First-principles data

cubic BaNbO$_{3}$ by r2SCAN -> ρλ figure of merit 15.2 10⁻¹⁶ Ω m², ρ × λ (best axis) 15.2 10⁻¹⁶ Ω m², ρλ along the worst axis 15.2 10⁻¹⁶ Ω m², degree of current spin polarization (negative when minority-spin dominated) 0.00 %
GaSeCl (P3m1) by HSE06+D3 -> magnetization M 0.00 μ_B/atom
trigonal CaMn$_{2}$O$_{3}$ (P$\bar{3}$m1) by r2SCAN+U -> ρ 4.63 g/cm³, energy above the lowest-energy combination of other phases 23 meV/atom
monoclinic Sc$_{4}$N$_{3}$ (C2/c) by r2SCAN -> magnetization M 0.00 μ_B/atom
trigonal silicon monofluoride (P$\bar{3}$m1) by r2SCAN+rVV10 -> ρ 2.16 g/cm³, energy above the lowest-energy combination of other phases 331 meV/atom, crystal binding energy relative to isolated atoms 4.63 eV atom⁻¹
orthorhombic Pd$_{2}$Pt (Immm) by optB86b-vdW -> magnetization M 0.00 μ_B/atom
orthorhombic lanthanum tantalate (Pbca) by r2SCANh -> electronic dielectric constant 4.42, frequency of the lowest Γ-point optical mode -88 cm^-1, maximum zone-center phonon frequency with LO-TO splitting 928 cm^-1 [observed: LaTaO4 (monoclinic P21/c): electronic permittivity = 4.63 (ceramic, 300 K, infrared reflectivity fit)]
orthorhombic Zn$_{2}$HfTiN$_{4}$ (Pmn2$_{1}$), (010) surface by r2SCAN -> surface formation energy 0.97 J m⁻²
tetragonal bismuth oxyselenide (I4/mmm) by a thermal average over PBEsol's bands (fitted to HSE06's, with spin-orbit coupling) (remark: not converged) -> hole conductivity effective mass (HSE06 bands) 0.636 m_e
Rb2PrInCl6 (P21/c) by r2SCAN+rVV10 -> mean atomic volume 33.3 Å³ per atom
monoclinic RbRh$_{5}$S$_{8}$ (C2/m) by r2SCAN -> ΔH$_{f}$ -0.70 eV atom⁻¹
cubic BiPtSe (P2$_{1}$3), (110) surface by r2SCAN+rVV10 -> surface formation energy 0.82 J m⁻²
monoclinic ferric oxide (C2/m) by HSE06 -> magnetization M 0.00 μ_B/atom [observed: Fe2O3 (γ, Fd-3m): saturation moment per atom = 0.46 μB (extrapolated to 0 K)]
tetragonal ZnGaAl$_{2}$ (P4/mmm), (112) surface by r2SCAN+rVV10 -> surface formation energy 0.97 J m⁻²
ZnO2 (Pa-3), temperature: 600, bands: hse06, doping: 21 by Boltzmann transport with scattering in proportion to the density of states (r2SCAN's bands fitted to HSE06's, with spin-orbit coupling) -> n-type Seebeck coefficient S (n = 10²¹ cm⁻³, T = 600 K, τ⁻¹ ∝ DOS) -237 uV/K, Seebeck coefficient at 600 K and a hole concentration of 10²¹ cm⁻³ with a scattering rate proportional to the density of states 96 uV/K
tetragonal CsGaSnTe$_{4}$ (P4/n), temperature: 300 by HSE06 -> BTE-calculated κ$_{latt}$ in the direction of easiest heat flow at 300 K (DFT-HSE06) 1.57 W/(m·K), average isotopically pure lattice thermal conductivity at 300 K (BTE, HSE06) 0.68 W/(m·K), relative weight of the four-phonon channel in the scattering of phonons that carry heat, from HSE06-based Boltzmann transport at 300 K 24.1 %, phonon mean free path at 50% cumulative lattice thermal conductivity at 300 K (BTE, HSE06) 7.1 nm, lattice thermal conductivity κ$_{a}$ at 300 K (Boltzmann transport, HSE06 hybrid functional) 0.21 W/(m·K), bb component of the lattice thermal conductivity tensor at 300 K (BTE with HSE06 force constants) 0.21 W/(m·K)
orthorhombic calcium pyrovanadate (Ima2) by r2SCAN, of the electrons alone, at long wavelengths -> birefringence Δn 0.182, RI 2.304
cubic AcPtAs (P2$_{1}$3) by HSE06 -> computed energy band gap 0.32 eV
Zn4Se3S (P-43m) by r2SCANh -> magnetization M 0.00 μ_B/atom
hexagonal Sn$_{3}$Si$_{4}$As$_{3}$P$_{4}$ (P$\bar{6}$) by rev-vdW-DF2 -> ρ 3.83 g/cm³, energy above the lowest-energy combination of other phases 47 meV/atom
orthorhombic Cr$_{2}$RuB$_{12}$ (Pnnm) by r2SCAN -> maximum on-site magnetic moment 0.59 Bohr magnetons, magnetization 0.00 T, Fermi-level spin polarization magnitude 0.00 %, magnetic energy difference ΔE = E$_{other}$ − E$_{FM}$ (lowest-energy other order) -20 meV per magnetic atom
monoclinic AuInSiTe$_{4}$ (C2) by r2SCAN -> magnetization M 0.00 μ_B/atom
rhombohedral CaMg$_{4}$O$_{5}$ (R$\bar{3}$m) by HSE06 -> computed smallest direct band-gap energy E$_{g}$,dir 6.18 eV
ilmenite nickel titanate by r2SCAN -> shear modulus 92 GPa, modulus of elasticity in tension 239 GPa